DFT results

1. GeSe, two-dimensional structure, isotropic in-plane strain of +1.5%: hybrid DFT (HSE06) theoretical lowest direct bandgap 1.411 eV
2. Na2CaH2Cl2 (P4/mmm): r2SCAN+D3(BJ) theoretical lowest direct bandgap 3.159 eV
3. CaVAsO6 (Cm), (001) in-plane biaxial strain of +1%, no out-of-plane cell relaxation: mBJ theoretical lowest direct bandgap 3.161 eV
4. ordered Hf0.5Zr0.5O2 (P21), (100) in-plane biaxial strain of +1.6%, no out-of-plane cell relaxation: revPBE theoretical lowest direct bandgap 3.766 eV
5. ZnWO4 (P2/c), +2% uniaxial strain along [010]: PBE0@PBE theoretical lowest direct bandgap 5.319 eV
6. Ga5AlN6 (P3m1): HSE06@PBE theoretical lowest direct bandgap 3.208 eV
7. ordered Mg0.4Cd0.6S0.8Te0.2 (I-4m2): hybrid DFT (HSE06) theoretical lowest direct bandgap 1.974 eV
8. HgBr2 (P42/nmc): r2SCAN+D3(BJ) theoretical lowest direct bandgap 1.689 eV; vs observed: HgBr2 (Cmc21): band gap 3.6 eV (diffuse reflectance)
9. ScIn3O6 (P-3m1): DFT-PBE theoretical lowest direct bandgap 1.214 eV
10. Sr2ScBiO6 (C2/c): PBE0 theoretical lowest direct bandgap 4.303 eV
11. SrCdF4 (R-3m), 8 GPa: PBE0@PBE theoretical lowest direct bandgap 7.772 eV
12. GaTaAs2Br2 (Pm), 1 GPa: PBE+D3(BJ) theoretical lowest direct bandgap 0.692 eV